BaSnTeO6 (P312), (10-11) surface by DFT-r2SCAN (remark: may be polar) -> surface energy per unit area 0.93 J/m2
Al5 Cu6 (Cm) by DFT-r2SCAN -> volumetric mass density 5.85 g/cc, E$_{hull}$ (compound itself excluded from the hull) 32 meV per atom, atomization energy per atom 3.96 eV per atom, DOS(E$_F$) 0.20 per eV per atom
La$_3$Ga$_5$O$_{12}$ (lanthanum gallium garnet) (Ia$\bar{3}$d), cobalt in an interstitial position ($\mathrm{Co_{i}}$) by the study of a defect (r2SCAN, against HSE06's band edges) -> defect formation energy at mid-gap under the most favorable growth conditions 1.83 eV, energy to form the interstitial from its elemental reservoir at a mid-gap Fermi level 1.83 eV
MnTeO$_3$ (manganese(II) tellurite) (Pnma), gap: HSE06, wavelength: 589, thickness: 500 by r2SCAN+U -> calculated Kane energy at the minimum direct band gap 0.32 eV
perovskite thulium nickelate (Pnma) by DFT-r2SCAN -> bulk modulus K 209 GPa
Cu2 S1 Se3 Sn1 Zn1 (P1) by DFT-HSE06 -> calculated smallest direct band-gap energy E$_g$,dir 0.91 eV, bandgap calculated with spin–orbit coupling (SOC) 0.86 eV; vs experimental value: Cu2ZnSn(S0.25Se0.75)4 (alloy, kesterite, I-4): optical gap = 1.1 eV (film, solar cell absorber, S/(S+Se) ratio by EDS, external quantum efficiency)
Ag8Zn3CoSc4F28 (P-1) by DFT-HSE06 -> calculated smallest direct band-gap energy E$_g$,dir 3.19 eV
LiNiSnO4 (Imma) by r2SCANh -> calculated band gap 1.50 eV
Sb17S27 (P1) by DFT-r2SCAN -> bulk modulus K 13 GPa
Cd5TeSe4 (P3m1), Lu on Cd's site by a hydrogen-like model (on r2SCAN+rVV10's band mass) (remark: a hydrogen-like estimate) -> donor level below the CBM (HSE06) 0.02 eV, deepest defect transition level measured from the nearer of the VBM and CBM (HSE06) 0.02 eV
Al4 Ta11(001) slab (P2/m) by DFT-r2SCAN -> surface energy per unit area 2.58 J/m2
Ni8 O16 V1 Zn7 (R$\bar{3}$m) by r2SCAN+U -> highest magnetic moment on any atom 2.29 μB, saturation magnetization 0.00 T, energy change from FM to the most stable non-FM ordering -3 meV per magnetic atom
Bi1 O6 Ru2 (P$\bar{3}$1m) by DFT-r2SCAN -> net magnetic moment μ 0.00 Bohr magnetons per atom
Ca2 Cd3 Se5 (I$\bar{4}$m2) by DFT-HSE06 -> calculated band gap 2.31 eV
C16 Cr1 O48 Ti7 (P$\bar{1}$) by DFT-r2SCAN -> bulk modulus K 39 GPa
Ca2 Ga1 Pd2 (C2/c), neutral calcium vacancy ($\mathrm{V_{Ca}}$), Ca-rich by DFT-r2SCAN -> formation energy E$_f$ 2.50 eV
Ga4 Mg8 O16 Ti1 (P$\bar{1}$) by DFT-HSE06 -> calculated smallest direct band-gap energy E$_g$,dir 4.64 eV
Ni2 Sn1 Y2 (Immm) by r2SCAN+rVV10 -> bulk modulus K 100 GPa
As3 Be2 Ge2 P1 (C2), lithium-on-beryllium substitution ($\mathrm{Li_{Be}}$) by the study of a defect (r2SCAN, against HSE06's band edges) -> defect formation energy at mid-gap under the most favorable growth conditions 0.79 eV
1T-zirconium(IV) selenide (P$\bar{3}$m1) by r2SCAN with spin-orbit coupling -> r2SCAN spin splitting at the valence band maximum 0.000 meV, linear spin-splitting coefficient at the valence band maximum (r2SCAN) 0.00 eV Å, proportion of Rashba-type spin texture at the VB edge calculated with r²SCAN 0.00 %, CB-edge spin splitting Δ$_c$ from r2SCAN 0.000 meV, CBM k-linear spin-splitting strength (r2SCAN+SOC) 0.00 eV Å
B2 Ni1 W2(112) slab (Immm) by RPBE -> RPBE ΔE$_{ads}$(*H) -0.67 eV
Be2 Cu1 Ga1 Te4 (I$\bar{4}$) by derived from HSE06, and from the study of doping limits (r2SCAN+rVV10, against HSE06's band edges) -> Fermi energy range ΔE$_F$ between the two doping limits 0.96 eV
stannite CuZn$_2$InS$_4$ by an optimally tuned hybrid (PBE-based) -> tuned short-range exact-exchange mixing parameter 27.1 %, Wannier function spread (tuning orbital) 0.67 Å²
F6 Hg1 Mg2 (P$\bar{3}$1m) by DFT-HSE06 -> calculated smallest direct band-gap energy E$_g$,dir 5.80 eV, bandgap calculated with spin–orbit coupling (SOC) 4.93 eV
Ag3 S4 Si1 (I$\bar{4}$2m) by r2SCAN+rVV10 -> atomic volume 21.4 A^3/atom
In6 Mg2 Sn1 (C2/m) by r2SCAN+rVV10 -> volumetric mass density 6.49 g/cc, atomization energy per atom 2.59 eV per atom, DOS(E$_F$) 0.40 per eV per atom
Cd1 Li2 O4 Si1 (Pmn2$_1$) by DFT-HSE06 -> atomic volume 11.0 A^3/atom; vs experimental value: Cd1 Li2 O4 Si1 (Pnma): volume = 11.11 Å³/atom (diffraction)
As4 Sn1 Sr4(100) slab (P$\bar{4}$3n) by r2SCAN+rVV10 (remark: may be polar) -> surface energy per unit area 0.64 J/m2
Ni1 Sc1 Sn1(100) slab (Pnma), no spin by DFT-r2SCAN -> surface energy per unit area 1.43 J/m2
Ba8 Ge1 O48 Sr8 Ti15(110) slab (I4mm) by DFT-r2SCAN -> surface energy per unit area 1.17 J/m2
Al2 Sn1 Te1 (P$\bar{4}$m2) by r2SCAN+rVV10 -> atomic volume 30.1 A^3/atom
Hg2ZnSe3 (Cc), start: HSE06 by G0W0 from HSE06 -> lowest direct HSE06+G0W0 bandgap 0.77 eV, smallest vertical gap relative to the band gap E$_g$, both from HSE06-based G₀W₀ 0.00 eV